α-quartz SiO2 (P3221), Ge substituting for Si, 1 in 9; PBE; calculated widest gap near the Fermi level: 5.097 eV; calculated gap between filled and empty levels: 5.097 eV [experiment: undoped SiO2 (α-quartz, P3121): band gap 8.9 eV]
tetragonal lead(II) titanate (P4mm); r2SCAN; calculated widest gap near the Fermi level: 2.270 eV; calculated gap between filled and empty levels: 2.270 eV
zinc-blende ZnS, N substituting for S, x_N = 25%; rSCAN; calculated widest gap near the Fermi level: 2.136 eV; calculated gap between filled and empty levels: 0.000 eV [experiment: undoped ZnS (β, F-43m): band gap 3.6 eV (0 K)]
Zr3PtS8 (R-3m), neutral O interstitial, 24-atom cell; PBEsol; calculated widest gap near the Fermi level: 0.331 eV; calculated gap between filled and empty levels: 0.000 eV
Ge7Si3 (Cm); r2SCAN; calculated widest gap near the Fermi level: 0.639 eV; calculated gap between filled and empty levels: 0.639 eV
As, P substituting for As in a sheet, 1 in 32; HSEsol (remark: doubtful: the cell's symmetry or starting geometry may have kept it from a lower structure); calculated widest gap near the Fermi level: 0.752 eV; calculated gap between filled and empty levels: 0.752 eV
InAlPAs (Pm); r2SCAN; calculated widest gap near the Fermi level: 1.484 eV; calculated gap between filled and empty levels: 1.484 eV
CdSnF6 (R-3), neutral Sn on the Cd site, 32-atom host supercell; PBE0@PBE; calculated widest gap near the Fermi level: 4.203 eV; calculated gap between filled and empty levels: 4.203 eV
Ge3Si3N8 (P-6); HSE06@PBE; calculated widest gap near the Fermi level: 4.514 eV; calculated gap between filled and empty levels: 4.514 eV
lithium chloride (Immm), neutral Cl vacancy, +1.6% biaxial strain in the (110) plane, 32-atom supercell; HSE06@PBE; calculated widest gap near the Fermi level: 4.644 eV; calculated gap between filled and empty levels: 1.536 eV; net spin moment of the cell: 1 μB; largest spin moment on one atom: 0.014 μB [experiment: undoped LiCl (Fm-3m): band gap 9.5 eV (approximate, exciton absorption not clearly separated, optical absorption)]
LiAlCo4Se8 (F-43m), neutral Se vacancy (next to 1 Al and 3 Co), 28-atom host supercell; HSE06; calculated widest gap near the Fermi level: 0.887 eV; calculated gap between filled and empty levels: 0.887 eV
HfSnS4 (P3m1); LDA (VWN); calculated widest gap near the Fermi level: 0.873 eV; calculated gap between filled and empty levels: 0.873 eV
Au2O3 (Fdd2), neutral O vacancy (2-fold site), 30-atom cell; LDA; calculated widest gap near the Fermi level: 0.515 eV; calculated gap between filled and empty levels: 0.515 eV
silver chromium disulfide (R3m), neutral Ag vacancy, 28-atom host supercell; rev-vdW-DF2; calculated widest gap near the Fermi level: 0.531 eV; calculated gap between filled and empty levels: 0.000 eV
tetragonal zirconium(IV) oxide, neutral Zr vacancy, 24-atom host supercell; LDA; calculated widest gap near the Fermi level: 3.419 eV; calculated gap between filled and empty levels: 0.000 eV [experiment: undoped ZrO2 (tetragonal, P42/nmc): band gap 5.8 eV]
Ga6PAs5 (P3m1), neutral P on the As site (site 1 of 5), 36-atom host supercell; PBE0@PBE; calculated widest gap near the Fermi level: 2.070 eV; calculated gap between filled and empty levels: 2.070 eV
tetragonal strontium nickel molybdate, In substituting for Ni, on 1 of 4 sublattice sites; B3LYP; calculated widest gap near the Fermi level: 2.211 eV; calculated gap between filled and empty levels: 0.000 eV; net spin moment of the cell: 5 μB; largest spin moment on one atom: 1.679 μB [experiment: Sr2NiMoO6 (I4/m): band gap 2.1 eV (nanostructure, optical absorption)]
SrTaNO2 (C2/m); HSE06; calculated widest gap near the Fermi level: 2.249 eV; calculated gap between filled and empty levels: 2.249 eV [experiment: SrTaNO2 (perovskite, I4/mcm): band gap 2.2 eV]
hexagonal lanthanum oxysulphide (P-3m1), Y substituting for La, on 1 of 12 sublattice sites; HSE06@PBE; calculated widest gap near the Fermi level: 4.278 eV; calculated gap between filled and empty levels: 4.278 eV
Na6S5O (P3); HSE06@PBE; calculated widest gap near the Fermi level: 2.251 eV; calculated gap between filled and empty levels: 2.251 eV
InGa2N3 (P3m1), Sn substituting for In (site 1 of 2), 1 in 6; r2SCAN; calculated widest gap near the Fermi level: 0.827 eV; calculated gap between filled and empty levels: 0.000 eV
Mo4S3Te5 (Pm), Br substituting for S (site 3 of 3), on 1 of 6 sublattice sites; LAK; calculated widest gap near the Fermi level: 0.748 eV; calculated gap between filled and empty levels: 0.000 eV
Na3Cl2Br (I4/mmm), neutral Na vacancy (next to 4 Br and 2 Cl), 30-atom cell; PBEsol+D3; calculated widest gap near the Fermi level: 4.719 eV; calculated gap between filled and empty levels: 0.000 eV
GeSi5N8 (I-4); LDA; calculated widest gap near the Fermi level: 3.532 eV; calculated gap between filled and empty levels: 3.532 eV